As measured, Ni1 Pt1 (P4/mmm) has a formation enthalpy of -19 kJ/mol, or -0.096 eV/atom (298 K, calorimetry). When Ni1 Pt1 (space group R-3m) is calculated with GGA-PBE, the E_form is -0.06 eV/atom.
When GdRu3Si2 (space group P6/mmm) is calculated with r²SCAN, the largest atom-resolved magnetic moment is 7.15 μB, the μ_0M_s is 0.72 T, the absolute DOS spin polarization at EF is 27 % and the energy of the lowest non-ferromagnetic order relative to the ferromagnetic state is 59 meV per magnetic atom.